PET-OMat-S (machine-learned potential) predicts that WMoPtNi (Pmmm, orthorhombic) has a formation energy per atom of -0.10 eV per atom. DD-RSH-CAM predicts that SrHgC2O6 (R-3, rhombohedral) has a calculated Eg (direct) of 6.494 eV. DFT-PBEsol predicts that Na2HgO2 (I4/mmm) (-1% uniaxial strain along [100]) has a frequency of the lowest Γ-point optical mode (negative values denote imaginary frequencies) of 101.4 1/cm, a κl,avg (300 K) of 5.387 W m⁻¹ K⁻¹, a κL perpendicular to c at 300 K of 4.687 W m⁻¹ K⁻¹, a lattice contribution to the c-axis thermal conductivity at 300 K of 6.787 W m⁻¹ K⁻¹ and a direction-averaged lattice contribution to the thermal conductivity at 300 K with every element isotopically pure of 5.419 W m⁻¹ K⁻¹. DFT-r2SCAN gives scheelite zirconium germanate an atomic volume of 10.5 Å3/atom. In experiments on ZrGeO4 (I41/a), the volume is 10.41 Å³/atom (diffraction). HISS+SOC predicts that RaPbSO6 (P312, trigonal) (remark: without LO-TO splitting) has a maximum zone-center phonon frequency (no LO-TO splitting) of 788 1/cm. DFT-r2SCAN predicts that ordered In0.25Ga0.75As (Pm, monoclinic) has an atomic volume of 24.1 Å3/atom. mBEEF gives LiCl (P63/mmc) an atomic volume of 19.3 Å3/atom. When LiCl (Fm-3m) is measured, the volume is 17.00 Å³/atom (diffraction). r2SCAN+D3(BJ) gives Ca3ZnAl3In2 (P-62m) a density of states within about 0.2 eV of the Fermi energy of 0.364 states/eV per atom.